First-principles data

GW (G₀W₀@PBE) gives Ge₃SiO₈ (C2/m) a calculated smallest direct gap of 4.707 eV.

HSE06+SOC predicts that TiGe (F-43m) has a calculated smallest direct gap of 0.679 eV.

GLLB-SC predicts that a two-dimensional crystal of SnSSe (uniaxial strain of +2.4% parallel to the shortest primitive vector) has a calculated smallest direct gap of 2.256 eV.

GW (G₀W₀@PBE) predicts that half-Heusler NiHfSi (-2.25% (001) biaxial strain) has a calculated smallest direct gap of 1.853 eV.

GLLB-SC predicts that Ag₂S (silver sulfide) (Cmcm) (+3% uniaxial deformation along [100]) has a calculated smallest direct gap of 1.868 eV. In the lab, unstrained Ag2S (P21/c) shows a band gap of 1.0 eV (300 K).

HSEsol predicts that Y₂OTe₂ (P6̄m2) has a calculated smallest direct gap of 1.517 eV.

PBEsol gives gamma-Si3N4 (Fd-3m) a calculated smallest direct gap of 3.255 eV. In experiments on it, the band gap is 4.8 eV (c (cubic)).

rSCAN predicts that lonsdaleite (carbon) (P6₃/mmc) has a calculated smallest direct gap of 5.182 eV. Experimentally, C (diamond) has a smallest direct gap of 7.3 eV (E0' transition).

rev-vdW-DF2 predicts that W4SeTe7 (Pm) has a calculated smallest direct gap of 0.810 eV.

PBE0@PBE gives Al₄ZnCdO₈ (F4̄3m) a calculated smallest direct gap of 5.491 eV.

PBEsol gives Sn3S2Se (P2/m) (remark: doubtful: the gap is so narrow that the bands may be crossed or inverted) a calculated smallest direct gap of 0.029 eV.

HSE06@PBE gives a two-dimensional crystal of Sn₃SrO₄ a calculated smallest direct gap of 2.685 eV.

PBEsol0 gives anatase-type tin dioxide (I4₁/amd) a calculated smallest direct gap of 4.016 eV. As measured, SnO2 (rutile, P42/mnm) has a band gap of 3.8 eV (powder, UV-vis-NIR diffuse reflectance).

SCAN predicts that PbGeO2 (Cmc21) (on the lattice of SnGeO2) has a calculated smallest direct gap of 2.000 eV.

AM05 gives zinc-blende SiGe (F4̄3m) (4 GPa) a calculated smallest direct gap of 2.371 eV.

r2SCANh gives alpha-sodium metavanadate (-1% (001) biaxial strain) a calculated smallest direct gap of 4.411 eV. As measured, unstrained NaVO3 (C2/c) has a band gap of 3.1 eV (powder, 295 K, diffuse reflectance).

LDA predicts that Al₂YLaO₆ (Imm2) (ε_biax = +1.5% in the (001) plane, all other strains zero) has a calculated smallest direct gap of 4.135 eV.

PBE+D3(BJ) predicts that Al₃GaIn₂N₆ (Cm) (under uniaxial strain of +2.4% in the [100] direction, other dimensions fixed) has a calculated smallest direct gap of 1.434 eV.

revPBE gives SnTiS₄ (P3̄m1) (2 GPa) (remark: doubtful: the gap is so narrow that the bands may be crossed or inverted) a calculated smallest direct gap of 0.374 eV.

PBE gives beta-stannous fluoride a calculated smallest direct gap of 3.798 eV.

optB88-vdW predicts that AlBN₂ (Cmm2) has a calculated smallest direct gap of 2.569 eV.

PBEsol0 predicts that Au₂Na₂TeSe (P4mm) (1 GPa) (remark: doubtful: the k-mesh, or the interpolation on it, may be too coarse) has a calculated smallest direct gap of 0.686 eV.

PBE gives SnSiSe₄ (C2) (ε_biax = -4.5% in the (010) plane, all other strains zero) a calculated smallest direct gap of 0.837 eV.

HSE06@PBE gives SiGe5N8 (Pm) (-3% biaxial strain in the (010) plane, other dimensions held) a calculated smallest direct gap of 4.678 eV.

HSE06 gives SiSe₂ (silicon diselenide) (Ibam) a calculated smallest direct gap of 2.753 eV.

r²SCAN gives tetragonal SrZrO3 (I4/mcm) a calculated smallest direct gap of 4.241 eV.

SCAN gives AlScY₂N₄ (R3m) a calculated smallest direct gap of 1.567 eV.

PBE gives Pb₂ZrTiO₆ (PZT 50/50) (Pmm2) (ε_biax = -2.25% in the (100) plane, all other strains zero) a calculated smallest direct gap of 2.529 eV.

WC gives ZrSnO₃ (Pm3̄m) a calculated smallest direct gap of 1.694 eV.

HSE06 gives PtTiS₂Se₂ (P2/m) (remark: doubtful: the step to a band edge, which was taken from another method's bands, may not hold here) a calculated smallest direct gap of 0.847 eV.

GW (G₀W₀@PBE) gives B₃N₂P (Imm2) a calculated smallest direct gap of 1.766 eV.

PBE0 gives In5Al2GaSe8 (C2) a calculated smallest direct gap of 1.397 eV.